Calculated properties

VASP (PBEsol with hybrid band edges) predicts that SnO, doped with 10^17.5 cm⁻³ Tl, grown at 450 °C with anion share 1 (remark: an upper limit) has a log10 of the compensating charge density in cm⁻³ of 12. r2SCAN+rVV10 gives the RbCaAs (001) surface (P4/nmm) a valence band maximum below the vacuum level of 2.40 eV. PySCF (PBE-D3) predicts that SiH3AsH2 adsorbed on a Si–Si dimer of the Si(100) surface under +2% strain has a non-dissociative binding energy of 0.870 eV, an activation energy for hydrogen transfer of 0.314 eV, a dissociative adsorption energy (positive if bound) of 2.68 eV and an energy release on dissociation of the adsorbed molecule of 1.81 eV. DFT-r2SCAN gives ordered Cs0.2Rb0.8F (I4/m) a formation energy from the elements of -2.86 eV atom⁻¹. optB86b-vdW predicts that TlBiF8 (Cmmm) has a mass per unit volume of 6.06 g/cm³ and a decomposition energy ΔEd (compound minus competing phases) of 11 meV per atom. DFT-r2SCAN gives sillimanite (Al2SiO5) (Pnma) a formation energy from the elements of -3.20 eV atom⁻¹. In experiments on it, the formation enthalpy is -2585.8 kJ/mol (sillimanite, 298.15 K). the Hubbard-I limit (on PBEsol, with multiplets scaled to measurement) gives Ba2SmSbO6 (Fm-3m) a Hubbard-I f-ion valence of 3 and a VB → f electron transfer energy in the Hubbard-I limit of 4.5 eV. DFT-r2SCAN predicts that H_i in La2Pd8B (Amm2) has a binding energy of a single interstitial H atom of 0.07 eV, a relaxation volume of one H interstitial of 3.4 Å^3 and a change in total magnetization of the cell upon insertion of one H atom of 0.00 μB. Our DFT code (PBEsol) predicts that defective HfO2 (monoclinic, atoms added: 1 F + 2 H, atoms removed: 1 O, charge state: +1, structure ID 848003) has a ΔE vs. initial structure of 0.29 eV. VASP (PBEsol with hybrid band edges) gives silicon grown at 750 °C under a hydrogen partial pressure of 10^0 bar with indium and tin concentrations of 10^16.1 and 10^20 cm⁻³ respectively a log₁₀ of the hole density in cm⁻³ of 16.07, a log10 of the compensating charge density in cm⁻³ of 13.1 and a chemical potential excess over saturation of 0.174 eV. DFT-r2SCAN predicts that tetragonal Ruddlesden-Popper Sr3Hf2O7 has a magnetic moment per atom of 0.00 Bohr magnetons per atom. r2SCAN+rVV10 predicts that U2N2ICl (P4mm) has a mass per unit volume of 8.85 g/cm³, a decomposition energy ΔEd (compound minus competing phases) of 19 meV per atom, an E_coh per atom of 5.90 eV atom⁻¹ and a N(EF) of 0.26 per eV per atom. DFT-r2SCAN predicts that YScGeI (P3m1) has a mass per unit volume of 4.97 g/cm³, an E_coh per atom of 4.26 eV atom⁻¹ and a N(EF) of 0.615 per eV per atom. r2SCAN+rVV10 gives PbTiO4 (P2/c) a magnetic moment per atom of 0.00 Bohr magnetons per atom. DFT-r2SCAN predicts that ZnF2 (I-42d) has a mass per unit volume of 2.44 g/cm³, a decomposition energy ΔEd (compound minus competing phases) of 198 meV per atom and an E_coh per atom of 3.47 eV atom⁻¹. In experiments on ZnF2 (P42/mnm), the cohesive energy is 3.63 eV per atom (heats of formation). In experiments on ZnF2 (tetragonal, P42/mnm), the density is 4.9 g/cm³. PBE-D3(BJ) predicts that SiO2 (ATO, 310 K, 8 bar) has an energy relative to quartz of 8.5 kJ/mol per T. r2SCAN+rVV10 gives the BaZr2S4 (001) surface (I4/mmm) a surface energy γ of 0.48 J/m^2. B3LYP-D3(BJ) predicts that (CH3)3GeN(CH3)2 (T = 330 °C) has an energy of the transition state on the oxide of 0.00 eV and a ΔE_rxn on oxide of -0.65 eV. Our DFT code (r2SCAN) predicts that a crystal of BAs grown at anion share 0 and a temperature of 875 °C, with beryllium doping of 10^19.34 per cm³ has a log₁₀ of the hole density in cm⁻³ of 19.34, an acceptor ionization energy of 0.0464 eV, a log₁₀(solubility/cm⁻³) of 19.47 and a chemical potential excess over saturation of -0.0603 eV. DFT-r2SCAN predicts that K2Zn2BeO4 (Cc) has a mass per unit volume of 4.04 g/cm³, a decomposition energy ΔEd (compound minus competing phases) of 33 meV per atom and an E_coh per atom of 4.05 eV atom⁻¹. DFT-r2SCAN gives LaIrSn (P-62m) a V/N of 23.1 Å3/atom. DFT-HSE06 predicts that HfCl4 (P2/c) has a calculated Eg of 5.19 eV. r2SCAN+D4 predicts that AlGeSe (P-3m1) has a formation energy from the elements of -0.58 eV atom⁻¹. DFT-r2SCAN predicts that LiSi2As3 (Cc) has a magnetic moment per atom of 0.00 Bohr magnetons per atom.